Calculated properties

compound & symmetry & functional & V/N [Å^3/atom] & lab value \\
\hline
CaSrOI$_2$ & C2/m, monoclinic & r2SCAN+rVV10 & 30 & - \\
LiGaO2 & P41212 & DFT-r2SCAN & 11 & LiGaO2 (Pna21): volume = 10.75 Å³/atom (diffraction) \\